Simulation summary

Formula & Space group & System & observed & Functional & V/N [Å³/atom] \\
\hline
TiSi4C5 & I-4 & +3.6% biaxial strain in the (001) plane & - & revTPSS & 11.3 \\
Mo$_{2}$W & Cmme & - & - & PET-OMat-S (machine-learned potential) & 15.9 \\
Sc$_{2}$PS & P4/mmm & - & - & PET-OMAD-S (machine-learned potential) & 17.6 \\
Pb$_{4}$Se$_{3}$S & Cm & - & - & BEEF-vdW & 40.7 \\
Ni$_{2}$PdPtSi$_{2}$ & P4mm & - & - & MACE-MPA-0 (machine-learned potential) & 12.8 \\
AuCs$_{2}$Br & Fm$\bar{3}$m & - & - & HSEsol & 38.4 \\
Sc$_{2}$B$_{2}$AlN$_{5}$ & R3m & - & - & optB88-vdW & 8.5 \\
SnMgO$_{3}$ & P2$_{1}$/m & -1.6% uniaxial deformation along [010] & - & rigid-ion Morse (force field) & 13.0 \\
ZnGeSe$_{3}$ & R$\bar{3}$ & - & - & HSE06 & 24.1 \\
In$_{2}$ZnLaMg & I4mm & - & - & r2SCAN+rVV10 & 24.0 \\
Ag$_{2}$CaGe$_{2}$ & I4/mmm & -2% uniaxial deformation along [110] & unstrained Ag2CaGe2 (I4/mmm): volume 20.49 Å³/atom (diffraction) & r2SCAN & 20.2 \\
InLi$_{3}$ & Fm$\bar{3}$m & 3 GPa & - & PET-OMAD-S (machine-learned potential) & 16.1 \\
Hf2V3Pt & R-3m & - & - & PBEsol & 15.9 \\
Si$_{3}$C & P$\bar{3}$m1 & +2% uniaxial deformation along [11$\bar{2}$0] & - & HSE06 & 14.8 \\
Ge$_{2}$SiC & P3m1 & - & - & PET-OMat-S (machine-learned potential) & 16.8 \\
Sb3Se2 & I4/mmm & - & - & SCAN+rVV10 & 26.2 \\
Au$_{2}$NaKSe$_{2}$ & Amm2 & - & - & HSE06 & 29.7 \\
A7 Sb & - & - & volume 30.14 Å³/atom (diffraction) & PBEsol+SOC & 29.9 \\
AlFe & Imma & (001) plane strained biaxially by +1% & unstrained AlFe (Pm-3m): volume 12.32 Å³/atom (diffraction) & PET-OMat-S (machine-learned potential) & 12.7 \\
AlZrSe & P4/nmm & - & - & r2SCAN+rVV10 & 19.7 \\
HgAgPS$_{4}$ & Pc & - & - & PBEsol & 21.3 \\
Ca$_4$CoCuAg$_2$N$_2$ & #139 & - & - & r2SCAN & 18.5 \\
InHgCsF$_{6}$ & P312 & - & - & MS-B86bl & 23.3 \\
zinc-blende MgTe & - & - & MgTe (P63mc): volume 33.00 Å³/atom (diffraction) & SCAN & 33.6 \\